tetragonal ordered Pd2Ge0.5Si0.5 in #123; r²SCAN; G_Hill: 52.39 GPa; isotropic Young's modulus in the Voigt–Reuss–Hill (VRH) scheme: 141.8 GPa; elastic stiffness coefficient c11: 219.0 GPa; elastic stiffness coefficient c12: 158.3 GPa; elastic stiffness coefficient c13: 124.0 GPa; elastic stiffness coefficient c33: 207.9 GPa
monoclinic Pb3Sr2BaSeS5 in #8; PET-MAD-S 1.6 (machine-learned potential); G_Hill: 28.94 GPa; isotropic Young's modulus in the Voigt–Reuss–Hill (VRH) scheme: 72.51 GPa; highest Gamma-point phonon wavenumber of the calculated cell: 231.1 1/cm; excess enthalpy over a mechanical mixture of C2/m BaSr2Pb3S6 and C2/m BaSr2Pb3Se6: 3.511 meV atom⁻¹; ν_H: 0.253; longitudinal wave speed c_L in a polycrystal: 3.930 km s⁻¹
tetragonal CdBeGe2As4 in #82; PET-OMat-S (machine-learned potential); G_Hill: 33.27 GPa; isotropic Young's modulus in the Voigt–Reuss–Hill (VRH) scheme: 83.92 GPa; elastic stiffness coefficient c11: 89.25 GPa; elastic stiffness coefficient c12: 43.43 GPa; elastic stiffness coefficient c13: 43.22 GPa; elastic stiffness coefficient c33: 88.72 GPa
orthorhombic ScSbO4 in #65; MACE-MPA-0 (machine-learned potential); G_Hill: 84.13 GPa; isotropic Young's modulus in the Voigt–Reuss–Hill (VRH) scheme: 214.9 GPa; ν_H: 0.278; longitudinal wave speed c_L in a polycrystal: 7.252 km s⁻¹; aggregate shear-wave velocity V_S: 4.024 km s⁻¹; θ_D from the mean sound velocity: 578.3 K
cubic aluminum arsenate in #216; BLYP; G_Hill: 30.94 GPa; isotropic Young's modulus in the Voigt–Reuss–Hill (VRH) scheme: 84.07 GPa; elastic stiffness coefficient c11: 121.1 GPa; elastic stiffness coefficient c12: 88.36 GPa; elastic stiffness coefficient c44: 47.33 GPa
hexagonal AgZnSr2P2 in #187; PET-OMat-S (machine-learned potential); G_Hill: 25.93 GPa; isotropic Young's modulus in the Voigt–Reuss–Hill (VRH) scheme: 66.92 GPa; elastic stiffness coefficient c11: 96.83 GPa; elastic stiffness coefficient c12: 48.69 GPa; elastic stiffness coefficient c13: 31.99 GPa; elastic stiffness coefficient c33: 70.96 GPa
tetragonal Sc2ZnGeN4 in #82; GGA-PBEsol; G_Hill: 52.57 GPa; isotropic Young's modulus in the Voigt–Reuss–Hill (VRH) scheme: 142.1 GPa; elastic stiffness coefficient c11: 204.0 GPa; elastic stiffness coefficient c12: 135.9 GPa; elastic stiffness coefficient c13: 140.0 GPa
rhombohedral In7P6As in #160; GGA-PBEsol; G_Hill: 31.39 GPa; isotropic Young's modulus in the Voigt–Reuss–Hill (VRH) scheme: 81.12 GPa; elastic stiffness coefficient c11: 113.8 GPa; elastic stiffness coefficient c12: 44.08 GPa; elastic stiffness coefficient c13: 37.08 GPa
tetragonal Al2S2Se in #109; PET-OMat-S (machine-learned potential); G_Hill: 19.75 GPa; isotropic Young's modulus in the Voigt–Reuss–Hill (VRH) scheme: 48.00 GPa; elastic stiffness coefficient c11: 65.00 GPa; elastic stiffness coefficient c12: 12.94 GPa; elastic stiffness coefficient c13: 13.14 GPa; elastic stiffness coefficient c33: 47.10 GPa
hexagonal GaNbZrC in #187; PET-MAD-S 1.6 (machine-learned potential); G_Hill: 93.02 GPa; isotropic Young's modulus in the Voigt–Reuss–Hill (VRH) scheme: 231.1 GPa; elastic stiffness coefficient c11: 267.0 GPa; elastic stiffness coefficient c12: 80.11 GPa; elastic stiffness coefficient c13: 102.9 GPa; elastic stiffness coefficient c33: 239.2 GPa
monoclinic Ca3S2BrCl in #8; PET-OMat-S (machine-learned potential); G_Hill: 16.46 GPa; isotropic Young's modulus in the Voigt–Reuss–Hill (VRH) scheme: 41.59 GPa; ν_H: 0.263; longitudinal wave speed c_L in a polycrystal: 4.490 km s⁻¹; aggregate shear-wave velocity V_S: 2.545 km s⁻¹; θ_D from the mean sound velocity: 277.5 K
orthorhombic Mg3Rb2GeP4 in #21; PET-MAD-S 1.6 (machine-learned potential); G_Hill: 18.21 GPa; isotropic Young's modulus in the Voigt–Reuss–Hill (VRH) scheme: 45.12 GPa; ν_H: 0.239; longitudinal wave speed c_L in a polycrystal: 4.325 km s⁻¹; aggregate shear-wave velocity V_S: 2.534 km s⁻¹; θ_D from the mean sound velocity: 283.1 K
rhombohedral Pt2Nb3Mo3 in #155; GGA-PBEsol; G_Hill: 97.88 GPa; isotropic Young's modulus in the Voigt–Reuss–Hill (VRH) scheme: 259.8 GPa; elastic stiffness coefficient c11: 379.2 GPa; elastic stiffness coefficient c12: 181.5 GPa; elastic stiffness coefficient c13: 198.1 GPa; elastic stiffness coefficient c33: 342.8 GPa
orthorhombic Zn2Sr3O5 in #71; MACE-MPA-0 (machine-learned potential); G_Hill: 49.83 GPa; isotropic Young's modulus in the Voigt–Reuss–Hill (VRH) scheme: 127.6 GPa; highest Gamma-point phonon wavenumber of the calculated cell: 492.0 1/cm; ν_H: 0.281; longitudinal wave speed c_L in a polycrystal: 5.547 km s⁻¹; aggregate shear-wave velocity V_S: 3.063 km s⁻¹
HfSn4S6Se4 in P3m1; PET-OMat-S+D3(BJ) (machine-learned potential); G_Hill: 22.66 GPa; isotropic Young's modulus in the Voigt–Reuss–Hill (VRH) scheme: 56.74 GPa; elastic stiffness coefficient c11: 123.7 GPa; elastic stiffness coefficient c12: 34.70 GPa; elastic stiffness coefficient c13: 16.02 GPa; elastic stiffness coefficient c33: 34.21 GPa
CsRb2Na3P2 in R-3m; MACE-MPA-0 (machine-learned potential); G_Hill: 5.88 GPa; isotropic Young's modulus in the Voigt–Reuss–Hill (VRH) scheme: 15.05 GPa; elastic stiffness coefficient c11: 16.92 GPa; elastic stiffness coefficient c12: 6.01 GPa; elastic stiffness coefficient c13: 7.27 GPa; elastic stiffness coefficient c33: 32.87 GPa
tetragonal ZnCa4O5 in #79; GGA-PBEsol; G_Hill: 66.73 GPa; isotropic Young's modulus in the Voigt–Reuss–Hill (VRH) scheme: 167.7 GPa; elastic stiffness coefficient c11: 211.9 GPa; elastic stiffness coefficient c12: 92.14 GPa; elastic stiffness coefficient c13: 62.58 GPa
orthorhombic ordered In0.2Sc0.4Al0.4N in #44; GGA-PBEsol; G_Hill: 63.08 GPa; isotropic Young's modulus in the Voigt–Reuss–Hill (VRH) scheme: 167.6 GPa; highest Gamma-point phonon wavenumber of the calculated cell: 706.1 1/cm; ν_H: 0.329; longitudinal wave speed c_L in a polycrystal: 7.621 km s⁻¹; aggregate shear-wave velocity V_S: 3.849 km s⁻¹
rhombohedral Zn5Cd2Te7 in #160; MACE-MPA-0 (machine-learned potential); G_Hill: 16.81 GPa; isotropic Young's modulus in the Voigt–Reuss–Hill (VRH) scheme: 44.44 GPa; elastic stiffness coefficient c11: 68.25 GPa; elastic stiffness coefficient c12: 29.79 GPa; elastic stiffness coefficient c13: 25.23 GPa; elastic stiffness coefficient c33: 77.74 GPa
rhombohedral ordered Sr1.5Ca0.5NBr in #166; SevenNet-0 (machine-learned potential); G_Hill: 27.65 GPa; isotropic Young's modulus in the Voigt–Reuss–Hill (VRH) scheme: 69.34 GPa; elastic stiffness coefficient c11: 83.51 GPa; elastic stiffness coefficient c12: 28.75 GPa; elastic stiffness coefficient c13: 29.78 GPa; elastic stiffness coefficient c33: 79.21 GPa
ilmenite-type magnesium metastannate in #148; r²SCAN; G_Hill: 85.88 GPa; isotropic Young's modulus in the Voigt–Reuss–Hill (VRH) scheme: 219.0 GPa; elastic stiffness coefficient c11: 310.4 GPa; elastic stiffness coefficient c12: 129.9 GPa; elastic stiffness coefficient c13: 86.95 GPa; elastic stiffness coefficient c33: 249.7 GPa
hexagonal TlKSi in #187; PET-MAD-S 1.6 (machine-learned potential); G_Hill: 17.71 GPa; isotropic Young's modulus in the Voigt–Reuss–Hill (VRH) scheme: 42.96 GPa; elastic stiffness coefficient c11: 72.61 GPa; elastic stiffness coefficient c12: 21.78 GPa; elastic stiffness coefficient c13: 4.67 GPa; elastic stiffness coefficient c33: 36.33 GPa
zircon-type yttrium orthovanadate; GGA-PBEsol; G_Hill: 50.69 GPa; isotropic Young's modulus in the Voigt–Reuss–Hill (VRH) scheme: 135.5 GPa; elastic stiffness coefficient c11: 248.0 GPa; elastic stiffness coefficient c12: 50.60 GPa; elastic stiffness coefficient c13: 87.21 GPa; elastic stiffness coefficient c33: 316.1 GPa [expt.: Young's modulus = 133 GPa, C11 = 244.5 GPa (zircon, 300 K, ultrasonic), C12 = 48.9 GPa, C13 = 81.2 GPa, C33 = 313.7 GPa (zircon, 300 K, ultrasonic)]
tetragonal Ca2LiNS in #123; PET-OMat-S (machine-learned potential); G_Hill: 52.71 GPa; isotropic Young's modulus in the Voigt–Reuss–Hill (VRH) scheme: 123.8 GPa; elastic stiffness coefficient c11: 151.1 GPa; elastic stiffness coefficient c12: 32.80 GPa; elastic stiffness coefficient c13: 8.06 GPa; elastic stiffness coefficient c33: 170.3 GPa
CsCl-type CsI in Pm-3m; PET-OMAD-S (machine-learned potential); G_Hill: 8.13 GPa; isotropic Young's modulus in the Voigt–Reuss–Hill (VRH) scheme: 19.92 GPa; elastic stiffness coefficient c11: 25.15 GPa; elastic stiffness coefficient c12: 5.59 GPa; elastic stiffness coefficient c44: 7.18 GPa; ν_H: 0.226 [expt.: shear modulus = 7.3 GPa (CsCl type), Young's modulus = 18 GPa (cubic, polycrystal, 293 K), C11 = 24.6 GPa (300 K), C12 = 6.5 GPa (CsCl type), C44 = 6.3 GPa (CsCl type, single crystal, 298 K), Poisson's ratio = 0.255 (CsCl type, 286 K, Hill average of single-crystal elastic constants, ultrasonic pulse)]
rhombohedral SnGeBi2Se5 in #160; rVV10; G_Hill: 12.05 GPa; isotropic Young's modulus in the Voigt–Reuss–Hill (VRH) scheme: 32.34 GPa; elastic stiffness coefficient c11: 64.22 GPa; elastic stiffness coefficient c12: 28.32 GPa; elastic stiffness coefficient c13: 22.50 GPa; elastic stiffness coefficient c33: 40.92 GPa
hexagonal Zn3Au2IrZr3 in #189; MACE-MPA-0 (machine-learned potential); G_Hill: 39.08 GPa; isotropic Young's modulus in the Voigt–Reuss–Hill (VRH) scheme: 105.5 GPa; elastic stiffness coefficient c11: 207.7 GPa; elastic stiffness coefficient c12: 101.1 GPa; elastic stiffness coefficient c13: 104.6 GPa; elastic stiffness coefficient c33: 107.0 GPa
MoVCu2Ge4 in P4mm; PET-OMAD-S (machine-learned potential); G_Hill: 70.74 GPa; isotropic Young's modulus in the Voigt–Reuss–Hill (VRH) scheme: 183.4 GPa; elastic stiffness coefficient c11: 224.3 GPa; elastic stiffness coefficient c12: 148.8 GPa; elastic stiffness coefficient c13: 98.07 GPa; elastic stiffness coefficient c33: 218.5 GPa
La2CrCoO6 in R-3; GGA-PBEsol (remark: doubtful); G_Hill: 85.51 GPa; isotropic Young's modulus in the Voigt–Reuss–Hill (VRH) scheme: 224.6 GPa; highest Gamma-point phonon wavenumber of the calculated cell: 622.5 1/cm; excess enthalpy over a mechanical mixture of R-3c LaCoO3 and R-3c LaCrO3: -15.48 meV atom⁻¹; ν_H: 0.313; longitudinal wave speed c_L in a polycrystal: 6.577 km s⁻¹
changchengite (BiIrS); PET-OMAD-S (machine-learned potential); G_Hill: 78.46 GPa; isotropic Young's modulus in the Voigt–Reuss–Hill (VRH) scheme: 198.1 GPa; elastic stiffness coefficient c11: 267.1 GPa; elastic stiffness coefficient c12: 74.89 GPa; elastic stiffness coefficient c44: 68.48 GPa; ν_H: 0.262
monoclinic WScSr2S3O3 in #8; GGA-PBEsol; G_Hill: 44.96 GPa; isotropic Young's modulus in the Voigt–Reuss–Hill (VRH) scheme: 117.0 GPa; ν_H: 0.301; longitudinal wave speed c_L in a polycrystal: 5.503 km s⁻¹; aggregate shear-wave velocity V_S: 2.937 km s⁻¹; θ_D from the mean sound velocity: 376.5 K
rhombohedral ordered Cd0.5Hg0.5O in #166; GGA-PBEsol; G_Hill: 12.48 GPa; isotropic Young's modulus in the Voigt–Reuss–Hill (VRH) scheme: 35.78 GPa; elastic stiffness coefficient c11: 98.81 GPa; elastic stiffness coefficient c12: 56.39 GPa; elastic stiffness coefficient c13: 82.63 GPa